First-principles data

crystal, symmetry, system, method, result, expt.
CuPt-ordered As2GaIn, -, "substitutional tin on the indium site, biaxially strained by +0.8% in the (0001) plane ({111} in cubic notation), 25% replaced by tin", GGA-PBE, unit cell dimension a 4.257 Å; c-axis length 20.90 Å; ⟨d⟩ from the doped site to its 4 NNs 2.692 Å; volumetric strain based on volume per atom 1.151 %, -
tetragonal HfO4Si, No. 119, -, GGA-PBEsol, unit cell dimension a 3.712 Å; c-axis length 9.773 Å; density ρ 6.674 g/cm3; mean nearest-neighbour distance 1.829 Å; mean nearest-neighbour (NN) distance of hafnium for a coordination number of 6 2.039 Å, "HfO4Si (hafnon, I41/amd): density 6.97 g/cm³ (calculated from X-ray cell, synthetic)"
rock-salt TaC, Fm-3m, "B substituting for C, 1 in 16", GGA-PBEsol, unit cell dimension a 4.448 Å; ⟨d⟩ from the doped site to its 6 NNs 2.234 Å; volumetric strain based on volume per atom 0.525 %, -
orthorhombic HfPbS3, No. 62, -, GGA-PBE, unit cell dimension a 9.289 Å; length of lattice vector b 3.775 Å; c-axis length 14.17 Å; density ρ 6.442 g/cm3; mean nearest-neighbour distance 2.574 Å; shortest interatomic distance d_min 2.507 Å, "a = 8.988, b = 3.739, c = 13.924 Å (diffraction, on the paper's own axes), density 6.84 g/cm³ (orthorhombic, X-ray density)"
Sc2InGaN4, P21/m, -, GGA-PBEsol, "unit cell dimension a 5.449 Å; length of lattice vector b 3.153 Å; c-axis length 10.46 Å; density ρ 6.183 g/cm3; mean nearest-neighbour distance 2.194 Å; ∠(a, c) of the conventional cell 98.95 degrees", -
rhombohedral AlGa2O6Sc, No. 146, "substitutional nitrogen on the oxygen site (site 2 of 2), 8.33% N-doped", GGA-PBEsol, unit cell dimension a 5.057 Å; c-axis length 13.48 Å; ⟨d⟩ from the doped site to its 4 NNs 2.030 Å; volumetric strain based on volume per atom 1.216 %, -
orthorhombic HfMoSi, No. 62, -, GGA-PBEsol, unit cell dimension a 6.902 Å; length of lattice vector b 3.455 Å; c-axis length 8.136 Å; density ρ 10.36 g/cm3; mean nearest-neighbour distance 2.566 Å; shortest interatomic distance d_min 2.494 Å, -
hexagonal CaClH, No. 194, "substitutional sulfur on the chlorine site, site fraction 1/8", GGA-PBE, unit cell dimension a 3.880 Å; c-axis length 7.970 Å; ⟨d⟩ from the doped site to its 12 NNs 2.964 Å; volumetric strain based on volume per atom -0.826 %, -
rhombohedral CdS4TeZn4, No. 160, "substitutional gallium on the zinc site (site 3 of 4), 8.33% Ga-doped", GGA-PBE, unit cell dimension a 4.018 Å; c-axis length 50.02 Å; ⟨d⟩ from the doped site to its 4 NNs 2.463 Å; volumetric strain based on volume per atom 1.699 %, -
GeSb4Se8Sn, -, "substitutional silicon on the antimony site (site 3 of 4) in a sheet, 25% Si-doped", GGA-PBEsol, unit cell dimension a 3.868 Å; length of lattice vector b 6.779 Å; thickness excluding van der Waals radii 10.41 Å; ⟨d⟩ from the doped site to its 6 NNs 2.688 Å; ΔA_atom/A_atom -5.092 %, -
orthorhombic MoSi4W, No. 65, -, DFT-LDA, unit cell dimension a 4.497 Å; length of lattice vector b 7.775 Å; c-axis length 4.497 Å; density ρ 8.283 g/cm3; mean nearest-neighbour distance 2.574 Å; shortest interatomic distance d_min 2.565 Å, -
Ta2MoWSe8, Imm2, "Sb substituting for Se (site 2 of 4), 6.25% Sb", PBE+D3(BJ), unit cell dimension a 3.317 Å; length of lattice vector b 25.97 Å; c-axis length 5.744 Å; ⟨d⟩ from the doped site to its 3 NNs 2.909 Å; volumetric strain based on volume per atom 0.172 %, -
monoclinic Al4As7Ga3, No. 8, -, GGA-PBE, unit cell dimension a 7.031 Å; length of lattice vector b 4.059 Å; c-axis length 23.30 Å, -
B2 AlRu, No. 221, "substitutional gold on the ruthenium site, site fraction 1/16", r2SCAN meta-GGA, unit cell dimension a 2.990 Å; ⟨d⟩ from the doped site to its 8 NNs 2.675 Å; volumetric strain based on volume per atom 0.756 %, -
rock-salt SnTe, No. 225, "substitutional bromine on the tellurium site, site fraction 1/16", GGA-PBEsol, unit cell dimension a 6.284 Å; ⟨d⟩ from the doped site to its 6 NNs 3.198 Å; volumetric strain based on volume per atom 0.292 %, -
SnGeSe2, P21/m, -, rev-vdW-DF2, "unit cell dimension a 4.422 Å; length of lattice vector b 4.050 Å; c-axis length 11.42 Å; density ρ 5.669 g/cm3; mean nearest-neighbour distance 2.652 Å; ∠(a, c) of the conventional cell 90.73 degrees", -
TiZrPTe2, C2/m, -, PBE+D3(BJ), "unit cell dimension a 19.03 Å; length of lattice vector b 3.691 Å; c-axis length 6.408 Å; density ρ 6.315 g/cm3; mean nearest-neighbour distance 2.642 Å; ∠(a, c) of the conventional cell 96.38 degrees", -
monoclinic C2GeSi3, No. 4, -, GGA-PBEsol, "unit cell dimension a 3.205 Å; length of lattice vector b 5.544 Å; c-axis length 8.971 Å; density ρ 3.830 g/cm3; mean nearest-neighbour distance 1.983 Å; ∠(a, c) of the conventional cell 100.2 degrees", -
trigonal CaGaGeH, No. 156, -, r2SCAN meta-GGA, unit cell dimension a 4.114 Å; c-axis length 4.774 Å; density ρ 4.353 g/cm3; mean nearest-neighbour distance 2.076 Å; shortest interatomic distance d_min 1.720 Å, "a = 4.151, c = 4.8 Å (diffraction)"
monoclinic S3Se2Sn4Te3, No. 6, -, PBE+D3(BJ), unit cell dimension a 6.646 Å; length of lattice vector b 3.854 Å; c-axis length 12.43 Å, -
Co3Ga, P63/mmc, -, GGA-PBEsol, unit cell dimension a 5.007 Å; c-axis length 4.045 Å, -
trigonal BaO9Sr2Ti3, No. 164, "substitutional vanadium on the titanium site (site 1 of 2), site fraction 1/9", GGA-PBE, unit cell dimension a 5.598 Å; c-axis length 6.851 Å; ⟨d⟩ from the doped site to its 6 NNs 1.941 Å; volumetric strain based on volume per atom -0.552 %, -
monoclinic Hf2N4TiV, No. 10, "substitutional tin on the vanadium site, site fraction 1/4", GGA-PBE, unit cell dimension a 5.342 Å; length of lattice vector b 3.157 Å; c-axis length 5.488 Å; ⟨d⟩ from the doped site to its 6 NNs 2.214 Å; volumetric strain based on volume per atom 2.518 %, -
Zn2SiO4, I-42d, "In substituting for Si, 1 in 4", GGA-PBEsol, unit cell dimension a 7.053 Å; c-axis length 6.675 Å; ⟨d⟩ from the doped site to its 4 NNs 2.028 Å; volumetric strain based on volume per atom 4.809 %, -
hexagonal Mo2NbSe8W, No. 187, "substitutional arsenic on the selenium site (site 4 of 4), site fraction 1/24", r2SCAN+D3(BJ), unit cell dimension a 3.345 Å; c-axis length 25.71 Å; ⟨d⟩ from the doped site to its 3 NNs 2.530 Å; volumetric strain based on volume per atom -0.413 %, -
trigonal B6N5P, No. 157, "substitutional carbon on the phosphorus site, 25% C-doped", GGA-PBEsol, unit cell dimension a 4.564 Å; c-axis length 4.373 Å; ⟨d⟩ from the doped site to its 4 NNs 1.612 Å; volumetric strain based on volume per atom -2.926 %, -
CuS, -, sheet, GGA-PBEsol, unit cell dimension a 4.426 Å; mean nearest-neighbour distance 2.270 Å; thickness excluding van der Waals radii 1.011 Å; mean nearest-neighbour (NN) distance of sulfur for a coordination number of 4 2.270 Å, -
rhombohedral KLaO2, No. 166, "substitutional hafnium on the lanthanum site, site fraction 1/7", GGA-PBEsol, unit cell dimension a 3.618 Å; c-axis length 18.54 Å; ⟨d⟩ from the doped site to its 6 NNs 2.134 Å; volumetric strain based on volume per atom -3.830 %, -
InGaZnO4, R3m, "Sn substituting for Ga, 1 in 4", GGA-PBE, unit cell dimension a 3.407 Å; c-axis length 26.38 Å; ⟨d⟩ from the doped site to its 5 NNs 2.059 Å; volumetric strain based on volume per atom 3.699 %, -
WTe2, Pmn21, -, PBE+D3(BJ), unit cell dimension a 3.489 Å; length of lattice vector b 6.268 Å; c-axis length 13.56 Å, "a = 3.477, b = 6.249, c = 14.018 Å (single crystal, 113 K, single-crystal X-ray diffraction, on the paper's own axes)"
monoclinic CoHfNiSi2, No. 12, "substitutional gold on the cobalt site, site fraction 1/6", GGA-PBEsol, unit cell dimension a 10.38 Å; length of lattice vector b 3.723 Å; c-axis length 7.436 Å; ⟨d⟩ from the doped site to its 4 NNs 2.393 Å; volumetric strain based on volume per atom 2.380 %, -
monoclinic AlAs2Ga2P, No. 8, "substitutional cadmium on the aluminum site, doped with 25% cadmium, biaxially strained by -1% in the ordered crystal's own (001) plane", GGA-PBEsol, unit cell dimension a 12.98 Å; length of lattice vector b 3.916 Å; c-axis length 5.699 Å; ⟨d⟩ from the doped site to its 4 NNs 2.568 Å; volumetric strain based on volume per atom 1.356 %, -